crystal & space group & system & method & mean atomic volume [Å^3/atom] & expt. \\
\hline
InNbO4 & #109 & at a pressure of 15 GPa & GGA-PBEsol & 11.5 & InNbO4 (P2/c) at ambient pressure: volume 11.96 Å³/atom (diffraction) \\
AlSc2N3 & C2/m & C2/m order with 50% unlike pairs & PET-MAD-S 1.6 (machine-learned potential) & 10.4 & - \\